Computed values

Hf8Al2C3N3 in P-3m1 | r2SCAN (remark: doubtful: it includes the strain energy of another functional's geometry) | formation energy -1.3 eV per atom
wurtzite CdS | PBE | elastic Debye temperature 218.8 K [measured: Debye temperature 219 K]
ordered AlAs0.25Sb0.75 in P-43m | PBE+D3(BJ) | theoretical band gap 0.8 eV
ordered PbSe0.5Te0.5 in R-3m, lattice fixed to that of Sn2SeTe | SevenNet-0 (machine-learned potential) | shear modulus (Hill average) 20.55 GPa | Young's modulus (Hill average) 54.91 GPa | elastic constant C11 83.14 GPa | elastic constant C12 33.87 GPa | elastic constant C13 50.12 GPa | elastic constant C33 66.99 GPa
BiSbTe3, 2D sheet, ε_biax = -1.5% in plane | r²SCAN+D4 | energy relative to the unstrained cell 3.906 meV/atom | mean in-plane stress, positive in tension -1.284 N/m
BaTiO3 in Amm2, +2% uniaxial strain along [010] | PBEsol | mean electron effective mass 0.77 electron masses [measured: BaTiO3 (P4mm): electron mass 6.5 m_e (n-type)]
Ba3Zr2S7 in I4/mmm | SevenNet-l3i5 (machine-learned potential) | volume 27 Å³ per atom [measured: volume 26.55 Å³/atom (295 K, diffraction)]
Ru2IrNiSi8 in P2/m | PBEsol | density of states within about 0.4 eV of the Fermi level 0.422 states/eV per atom
ordered ZnSe0.5Te0.5 in P-4m2 | PBEsol | lowest optical phonon at the zone centre (negative if imaginary) 59.21 cm⁻¹
Hg3S2Se in P-3m1, on the lattice of Pb3S2Se | PBEsol | density of states within about 0.2 eV of the Fermi level 0.556 states/eV per atom
NbMoSSe3 in P3m1 | GFN1-xTB (tight binding) (remark: doubtful: it relaxed to a cell whose proportions differ from the given one's by over 8%) | density of states within about 0.2 eV of the Fermi level 0.778 states/eV per atom
MoPb2 in I4/mmm | PBE | theoretical band gap 0.0 eV